Computed values

When LaFe2SbO6 in R32 is calculated with SevenNet-0 (machine-learned potential) (remark: not the ground state; without LO-TO splitting), the top zone-centre optical mode is 583 cm⁻¹.
When cubic ordered Ge0.125Si0.875 in P-43m (ε_[111] = +2%, uniaxial) is calculated with GFN1-xTB (tight binding) (remark: without LO-TO splitting), the top zone-centre optical mode is 433 cm⁻¹.
We ran PET-MAD-S 1.6+D3(BJ) (machine-learned potential) on monoclinic zirconium platinum selenide (ZrPtSe4) in P2/c ((100) plane strained biaxially by -1%) (remark: without LO-TO splitting) and found that its top zone-centre optical mode is 247 cm⁻¹.
We ran GFN1-xTB (tight binding) on AlB3N2As2 in P3m1 (remark: without LO-TO splitting) and found that its top zone-centre optical mode is 838 cm⁻¹.
When CuAu-ordered AlGaAs2 in P-4m2 is calculated with GFN1-xTB (tight binding) (remark: without LO-TO splitting), the top zone-centre optical mode is 328 cm⁻¹.
We ran r2SCAN on a sheet of ordered In0.5Ga0.5Te (remark: without LO-TO splitting) and found that its top zone-centre optical mode is 244 cm⁻¹.
In the lab, GaAs (F-43m) shows a highest zone-centre phonon of 269 cm⁻¹ (far-infrared ellipsometry). When rhombohedral gallium monoarsenide in R-3m is calculated with r2SCAN (remark: without LO-TO splitting), the top zone-centre optical mode is 278 cm⁻¹.
We ran PET-OMat-S+D3(BJ) (machine-learned potential) on rhombohedral Sb2Se2Te in R3m ((0001) plane strained biaxially by +1%) (remark: without LO-TO splitting) and found that its top zone-centre optical mode is 185 cm⁻¹.